Calculated properties

PtCuAsS2 in Cmc2_1, uniaxial [010] strain of +1.2% by PET-MAD-S 1.6 (machine-learned potential) -> mean atomic volume 18 Å³/atom [experiment: unstrained PtCuAsS2 (Cmc21): volume 17.45 Å³/atom (diffraction)]
perovskite calcium ruthenium trioxide, uniaxial [100] strain of -0.8% by CHGNet 0.3.0 (machine-learned potential) -> mean atomic volume 12 Å³/atom [experiment: unstrained CaRuO3 (Pnma): volume 11.29 Å³/atom (diffraction)]
BiAlPAs in P3m1 by PBEsol -> mean atomic volume 27 Å³/atom
PtZnSn8 in C222 by PET-OMat-S (machine-learned potential) -> mean atomic volume 26 Å³/atom
HfPtSn in F-43m by PET-OMat-S (machine-learned potential) -> mean atomic volume 22 Å³/atom [experiment: volume 20.94 Å³/atom (diffraction)]
Ca2TiTaO6 in P4/mmm by PBE+U -> mean atomic volume 13 Å³/atom
ScV2CoH6 in Amm2 by PET-OMat-S (machine-learned potential) -> mean atomic volume 8 Å³/atom
2H-copper aluminum dioxide in P6_3/mmc, (0001) biaxial strain, ε = +1.2% by PBEsol -> mean atomic volume 10 Å³/atom [experiment: unstrained CuAlO2 (P63/mmc): volume 9.99 Å³/atom (diffraction)]
ThRu2Ge2 in I4/mmm, +0.8% uniaxial strain along [110] by r2SCAN -> mean atomic volume 18 Å³/atom
ordered Ta0.25Nb0.75P in Pmm2, (010) biaxial strain, ε = -1.2% by PBEsol -> mean atomic volume 15 Å³/atom
titanium monoaluminide in P4/nmm by r2SCAN -> mean atomic volume 16 Å³/atom
NiO in Fm-3m by LDA (remark: doubtful) -> mean atomic volume 8 Å³/atom [experiment: volume 9.12 Å³/atom (diffraction)]
Ga3P2As in P3m1 by GFN1-xTB (tight binding) -> mean atomic volume 23 Å³/atom
LuSi2NbO8 in I-4m2, (001) biaxial strain, ε = +3% by PBEsol -> mean atomic volume 11 Å³/atom
ilmenite-type silver metaantimonate by PET-OMAD-S (machine-learned potential) -> mean atomic volume 14 Å³/atom [experiment: AgSbO3 (Fd-3m): volume 13.44 Å³/atom (298 K, diffraction)]
ordered In0.5Al0.5N in Cm by PET-MAD-S 1.6+D3(BJ) (machine-learned potential) -> mean atomic volume 13 Å³/atom
K2TaNbO6 in R3m, at 4 GPa by PBE -> mean atomic volume 13 Å³/atom
Ti5S2Se8 in P-3m1 by optB88-vdW -> mean atomic volume 22 Å³/atom
SbB2As3 in P-6m2 by LDA -> mean atomic volume 21 Å³/atom
SnC7 in R3 by PET-MAD-S 1.6 (machine-learned potential) -> mean atomic volume 8 Å³/atom
W3ReSe8 in P-6m2, uniaxial [11-20] strain of +1.6% by PBE+D3(BJ) -> mean atomic volume 20 Å³/atom
Sn3SeTe2 in P-3m1, (0001) biaxial strain, ε = -1.5% by PBEsol -> mean atomic volume 29 Å³/atom
Pb3ZrTi2O9 in Cmmm, at 8 GPa by r2SCAN+rVV10 -> mean atomic volume 12 Å³/atom
GeSnSSe in R3m by PET-MAD-S 1.6 (machine-learned potential) (remark: doubtful: it relaxed to a cell whose proportions differ from the given one's by over 8%) -> mean atomic volume 25 Å³/atom